Simulation summary

## ZnSe [P4/nmm], -3% biaxial strain in the (001) plane
PET-MAD-S 1.6+D3(BJ) (machine-learned potential) results
remark: without LO-TO splitting
highest-frequency Γ mode without LO–TO splitting: 263 1/cm
experiment: unstrained ZnSe (zinc blende, F-43m): highest zone-centre phonon = 205 cm⁻¹ (powder, 300 K, Raman scattering)

## AuLi [Pm-3m], on the lattice of PdLi
DFT (PBEsol) results
mean NN distance: 2.559 Å
average distance from the Au site to its 8 nearest neighbors: 2.559 Å

## GaAlPSb [R3m]
rVV10 results
atomic volume: 25.7 Å³ per atom

## TiTaSiGe [Pmmm], (001)-plane biaxial strain: +2%
LAK results
theoretical band-gap energy: 0.00 eV

## In2HfWO7 [Cm]
DFT-LDA results
theoretical band-gap energy: 0.00 eV

## LaRu3Si2 [P6/mmm], started as P6/mmm
DFT (PBE) results
electronic density of states near the Fermi level (within about 0.4 eV): 0.832 states/eV per atom

## In<sub>2</sub>Al<sub>2</sub>PAs<sub>3</sub> [R3m]
DFT-LDA results
lattice parameter a: 4.093 Å
c-axis length: 40.12 Å
mass density: 4.615 g cm⁻³
mean NN distance: 2.474 Å

## GeSiO4 [Cmmm], -2.4% uniaxial strain along [100]
HSE03 results
theoretical minimum direct band gap: 4.535 eV

## Sr<sub>2</sub>N (distrontium nitride) [R-3m], ε = +1% along [0001], all other strain components zero
DFT (PBEsol) results
electronic density of states near the Fermi level (within about 0.2 eV): 0.322 states/eV per atom
mean carrier speed at the Fermi energy: 4.657 10⁵ m/s
strain-induced change in total energy: 0.343 meV atom⁻¹
stress along the uniaxial loading direction (positive for tension): 0.432 GPa

## Pb2SiSe4 [P21/c], -1.5% biaxial strain in the (001) plane
DFT (PBEsol) results
hole effective mass m<sub>h</sub>* harmonically averaged over directions: 0.418 m_0
strain-induced change in total energy: 1.083 meV atom⁻¹
average in-plane stress (tensile positive): -0.394 GPa

## GaAl<sub>5</sub>P<sub>3</sub>As<sub>3</sub> [P3m1], (0001)-plane biaxial strain: +1%
r2SCAN meta-GGA results
CBM effective mass: 0.35 m_0

## Cu4AlVO6 [F222]
SevenNet-l3i5 (machine-learned potential) results
atomic volume: 10.0 Å³ per atom

## ordered Zr<sub>0.5</sub>Ti<sub>0.5</sub>Cu [Amm2], (100)-plane biaxial strain: +0.8%
DFT (PBEsol) results
atomic volume: 15.7 Å³ per atom

## Y<sub>2</sub>InVO<sub>7</sub> [Cm]
DFT (PBEsol) results
remark: doubtful
CBM effective mass: 4.59 m_0

## NiAl<sub>3</sub> (nickel trialuminide) [Cmmm]
r2SCAN meta-GGA results
remark: doubtful
mean carrier speed at the Fermi energy: 6.628 10⁵ m/s

## TiNbN2 [P4/mmm], +1.6% uniaxial strain along [001]
SCAN results
theoretical band-gap energy: 0.00 eV

## TiV<sub>2</sub>NbO<sub>8</sub> [Pmmm]
r2SCAN meta-GGA results
total magnetic moment per atom: 0.24 μB/atom

## HAsSe3 [R-3]
RPBE+D3 results
electronic density of states near the Fermi level (within about 0.2 eV): 0.489 states/eV per atom

## ZnO (zinc(II) oxide), -1.6% uniaxial strain parallel to [1-100]
DFT (PBE) results
lowest zone-centre optic mode frequency (negative when imaginary): 88.55 1/cm

## ZrVSe<sub>4</sub> [Pc]
DFT (PBEsol) results
atomic volume: 21.2 Å³ per atom

## IrMn [Pm-3m]
BLYP results
electronic density of states near the Fermi level (within about 0.2 eV): 0.863 states/eV per atom
mean carrier speed at the Fermi energy: 3.389 10⁵ m/s
spin polarisation near the Fermi level: 79.82 %
maximum site-projected spin moment: 3.296 μB

## TaMoS4 [P-6m2]
PBE+D3(BJ) results
atomic volume: 18.0 Å³ per atom

## Zr3CN2 [Immm]
PET-OMat-S (machine-learned potential) results
bulk modulus: 233 GPa

## ordered Mg<sub>0.5</sub>Zn<sub>0.5</sub>O [Pmn2<sub>1</sub>]
LAK results
theoretical minimum direct band gap: 2.465 eV
experiment: Mg0.5Zn0.5O (alloy, P63mc): band gap = 4.5 eV (film)

## ordered PtSe<sub>0.5</sub>Te<sub>0.5</sub>, two-dimensional (2D) nanosheet
DFT (PBEsol) results
mean NN distance: 2.579 Å
vertical distance between the top and bottom atoms: 3.560 Å
lattice parameter a: 3.846 Å
average distance from the Pt site to its 8 nearest neighbors: 2.671 Å

## MoVS2Te2 [P3m1]
PBE+D3(BJ) results
lattice parameter a: 3.328 Å
c-axis length: 12.75 Å
mass density: 6.329 g cm⁻³
mean NN distance: 2.485 Å

## In<sub>2</sub>Al<sub>3</sub>NP<sub>4</sub> [R3m]
DFT (PBEsol) results
mass density: 3.689 g cm⁻³
mean NN distance: 2.280 Å
lattice parameter a: 3.838 Å
c-axis length: 47.48 Å
average distance from the P site to its 4 nearest neighbors: 2.415 Å

## Y<sub>2</sub>Te<sub>2</sub>S, two-dimensional (2D) nanosheet
PBE+rVV10L results
remark: doubtful: it includes the strain energy of another functional's geometry
formation energy: -1.50 eV/atom

## ZrS<sub>2</sub> (zirconium(IV) sulfide) [P4<sub>2</sub>/nmc]
LDA (VWN) results
theoretical band-gap energy: 0.66 eV
experiment: ZrS2 (1T octahedral layered, P-3m1): band gap = 1.68 eV

## HfTiV<sub>2</sub>O<sub>8</sub> [C222]
DFT (PBEsol) results
maximum site-projected spin moment: 0.764 μB

## ordered MnSe<sub>0.5</sub>Te<sub>0.5</sub> [C222]
DFT (PBE) results
maximum site-projected spin moment: 3.901 μB

## AlSb (aluminium antimonide)
HSE06@PBE results
theoretical band-gap energy: 1.79 eV
experiment: band gap = 1.63 eV (300 K, bulk)